Calculated properties

Within PBEsol, quasi-harmonic to first order, calcite LuBO3 (space group R-3c) is found to have an orientationally averaged linear TEC α at T = 300 K (GGA-PBEsol) of 3.5 10⁻⁶/K, a linear thermal expansivity α averaged from 300 K to 1000 K using the PBEsol functional of 4.6 10⁻⁶/K, an average Grüneisen parameter at 300 K (PBEsol) of 0.63, a thermal pressure coefficient αK_T at 300 K (PBEsol) of 1.54 MPa/K, a (1/a)(da/dT) at 300 K from PBEsol of -1 10⁻⁶/K and an αb (300 K, PBEsol) of -1 10⁻⁶/K. Experiment gives it a linear thermal expansion coefficient of -0.33 10⁻⁶/K (in the basal plane, 293 K, high-temperature powder XRD).